At the PBEsol level, SrO<sub>2</sub> (Immm) (at 10 GPa) (remark: without LO-TO splitting) shows a highest optical phonon frequency at Γ of 931 cm⁻¹. Experimentally, SrO2 (I4/mmm) at ambient pressure has a highest zone-centre phonon of 865 cm⁻¹ (powder, Raman).
At the vdW-DF3-opt2 level, NbAl<sub>2</sub> (P6/mmm) (remark: without LO-TO splitting) shows a highest optical phonon frequency at Γ of 383 cm⁻¹.
At the r2SCAN+D4 level, CuInSiS<sub>4</sub> (I-4) (-0.5% (001) biaxial strain) (remark: without LO-TO splitting) shows a highest optical phonon frequency at Γ of 524 cm⁻¹.
At the SOGGA level, Ba3MgO (Pm-3m) (+2% biaxial strain in the (001) plane, other dimensions held) (remark: without LO-TO splitting) shows a highest optical phonon frequency at Γ of 137 cm⁻¹.
At the SevenNet-0 (machine-learned potential) level, Ba<sub>3</sub>ZnO (Pm-3m) (remark: without LO-TO splitting) shows a highest optical phonon frequency at Γ of 175 cm⁻¹.
According to HSE06, alpha-SrSiO<sub>3</sub> (C2/c) (+1.6% (100) biaxial strain) (remark: without LO-TO splitting) has a highest optical phonon frequency at Γ of 1143 cm⁻¹.
At the N12 level, YCuOSe (P4/nmm) (at 2.5 GPa) (remark: without LO-TO splitting) shows a highest optical phonon frequency at Γ of 537 cm⁻¹.
According to PET-OMat-S (machine-learned potential), D022 NbPd<sub>3</sub> (-1.5% biaxial strain in (110), no Poisson relaxation) (remark: without LO-TO splitting) has a highest optical phonon frequency at Γ of 215 cm⁻¹.
At the r2SCAN level, In<sub>2</sub>Ga<sub>4</sub>PAs<sub>5</sub> (Pmm2) (uniaxially strained by -3.6% along [001]) (remark: without LO-TO splitting) shows a highest optical phonon frequency at Γ of 363 cm⁻¹.
According to r2SCAN, L12 Pt<sub>3</sub>In (Pm-3m) (+2.25% [111] uniaxial strain, lateral dimensions fixed) (remark: without LO-TO splitting) has a highest optical phonon frequency at Γ of 173 cm⁻¹.
At the MACE-MPA-0 (machine-learned potential) level, SrTeO4 (R-3m) (remark: without LO-TO splitting) shows a highest optical phonon frequency at Γ of 718 cm⁻¹.
According to EAM (force field), Fe7Al2 (P-3m1) (remark: without LO-TO splitting) has a highest optical phonon frequency at Γ of 332 cm⁻¹.
At the vdW-DF-C09 level, CaMgSe2 (R3m) (remark: without LO-TO splitting) shows a highest optical phonon frequency at Γ of 311 cm⁻¹.
According to MACE-MPA-0 (machine-learned potential), Li4Se3S (P3m1) (+3.6% shear strain between [0001] and [11-20]) (remark: without LO-TO splitting) has a highest optical phonon frequency at Γ of 328 cm⁻¹.
According to PBEsol, Pt<sub>5</sub>Sn (C2/m) (remark: without LO-TO splitting) has a highest optical phonon frequency at Γ of 190 cm⁻¹.
At the PET-MAD-S 1.6 (machine-learned potential) level, SrAgZn<sub>2</sub>Sn (Imm2) (remark: without LO-TO splitting) shows a highest optical phonon frequency at Γ of 180 cm⁻¹.
According to MACE-MPA-0 (machine-learned potential), B2 MnPd (Pm-3m) (+2.4% biaxial strain in the (001) plane, other dimensions held) (remark: not the ground state; without LO-TO splitting) has a highest optical phonon frequency at Γ of 167 cm⁻¹.
According to PET-OMat-S (machine-learned potential), Ni<sub>3</sub>Rh (Pm-3m) (remark: without LO-TO splitting) has a highest optical phonon frequency at Γ of 254 cm⁻¹.
According to r2SCAN, MgZn<sub>3</sub>S<sub>4</sub> (P3m1) (remark: without LO-TO splitting) has a highest optical phonon frequency at Γ of 394 cm⁻¹.
According to PBEsol, α-Sr<sub>2</sub>VO<sub>4</sub> (+2.4% biaxial strain in (100), no Poisson relaxation) (remark: without LO-TO splitting) has a highest optical phonon frequency at Γ of 554 cm⁻¹. In the lab, unstrained Sr2VO4 (I4/mmm) shows a highest zone-centre phonon of 605 cm⁻¹ (polycrystal, 280 K, Lorentz fit to infrared reflectivity).
According to PBEsol, BaCaAuAs (F-43m) (remark: without LO-TO splitting) has a highest optical phonon frequency at Γ of 138 cm⁻¹.
At the SevenNet-0 (machine-learned potential) level, Mg4PdAg2 (R-3m) (remark: without LO-TO splitting) shows a highest optical phonon frequency at Γ of 238 cm⁻¹.
According to HSE06, TlPSSe<sub>2</sub> (Immm) (using the CsPSSe<sub>2</sub> cell parameters) (remark: without LO-TO splitting) has a highest optical phonon frequency at Γ of 527 cm⁻¹.
According to r2SCAN+rVV10, GeBi<sub>4</sub>Te<sub>7</sub> (P-3m1) (uniaxially strained by -2.4% along [11-20]) (remark: without LO-TO splitting) has a highest optical phonon frequency at Γ of 155 cm⁻¹.
According to PBEsol, Mg<sub>4</sub>ZnTe<sub>5</sub> (R3m) (remark: without LO-TO splitting) has a highest optical phonon frequency at Γ of 284 cm⁻¹.
According to r2SCAN, Ca<sub>3</sub>VO<sub>4</sub> (P2/c) (remark: without LO-TO splitting) has a highest optical phonon frequency at Γ of 507 cm⁻¹.
At the optPBE-vdW level, β1-Cu3Al (Fm-3m) (remark: without LO-TO splitting) shows a highest optical phonon frequency at Γ of 270 cm⁻¹.
According to r2SCAN, Mg2PbSiP4 (I-4) (remark: without LO-TO splitting) has a highest optical phonon frequency at Γ of 459 cm⁻¹.
According to PBEsol, ScPdGa (P-6m2) (remark: without LO-TO splitting) has a highest optical phonon frequency at Γ of 233 cm⁻¹.
According to r2SCAN+D3(BJ), LaSbO4 (I41/a) (remark: without LO-TO splitting) has a highest optical phonon frequency at Γ of 743 cm⁻¹.
At the PBEsol level, Ca<sub>2</sub>BiIO<sub>6</sub> (R3) (remark: without LO-TO splitting) shows a highest optical phonon frequency at Γ of 602 cm⁻¹.
At the PET-MAD-S 1.6 (machine-learned potential) level, In<sub>2</sub>Al<sub>2</sub>N<sub>3</sub>As (Cm) (using the In<sub>2</sub>Al<sub>2</sub>N<sub>3</sub>P cell parameters) (remark: without LO-TO splitting) shows a highest optical phonon frequency at Γ of 697 cm⁻¹.